DFT results

[GGA-PBEsol] TiHfCN in R3m, +0.75% shear strain between [1-100] and [0001]: density of states within about 0.2 eV of the Fermi level = 0.295 states/eV per atom, mean Fermi velocity = 6.714 10⁵ m/s, energy relative to the unstrained cell = 0.397 meV/atom, shear stress = 1.567 GPa
[GGA-PBE] Mn₅Ga₃Al₂ in No. 12, spins alternating (010) planes: density of states within about 0.4 eV of the Fermi level = 0.750 states/eV per atom, largest spin moment on one atom = 2.839 μB, energy relative to the ferromagnetic start = 90.76 meV per Mn atom
[r²SCAN] AgIn in No. 187, +2.25% uniaxial strain along [11-20], other dimensions held: density of states within about 0.2 eV of the Fermi level = 0.288 states/eV per atom, mean Fermi velocity = 11.56 10⁵ m/s, energy relative to the unstrained cell = 3.067 meV/atom, uniaxial stress, positive in tension = 1.820 GPa
[GGA-PBEsol] Sn₃Ge₄Se₄Te₃ in No. 160, +1.6% biaxial strain in the (0001) plane: lattice constant a = 4.209 Å, lattice constant c = 71.03 Å, density = 6.150 g/cm³, mean distance to the nearest neighbour = 2.870 Å, shortest distance from Ge to its first shell of neighbours = 2.762 Å, longest distance from Ge to its first shell of neighbours = 3.055 Å
[GGA-PBE] wurtzite AlAs in P63mc, +3.6% biaxial strain in the (10-10) plane: volume = 24.8 Å³ per atom [observed: unstrained AlAs (F-43m): volume = 22.67 Å³/atom (diffraction)]
[PET-MAD-S 1.6 (machine-learned potential)] InAl₇P₈ in No. 160: elastic constant C44 = 39.02 GPa
[PBE+D3(BJ)] AlB₃N₄ in No. 44: volume = 10.3 Å³ per atom
[PET-OMat-S (machine-learned potential)] CsCl-type MnHg in No. 221: shear modulus (Hill average) = 19.84 GPa, Young's modulus (Hill average) = 55.01 GPa, Poisson's ratio (Hill average) = 0.386
[LDA] germanium telluride in No. 186: calculated smallest direct gap = 0.588 eV
[r²SCAN+rVV10] Cu2InAlTe4 in I-4 (remark: doubtful): mean electron mass = 0.11 electron masses
[r²SCAN] InSb in P4/mmm, at 1.5 GPa: calculated band gap = 0.00 eV [observed: InSb (sphalerite, F-43m) at ambient pressure: band gap = 0.18 eV (at Γ)]
[GGA-PBEsol] InTaO₂ in No. 166: volume = 15.1 Å³ per atom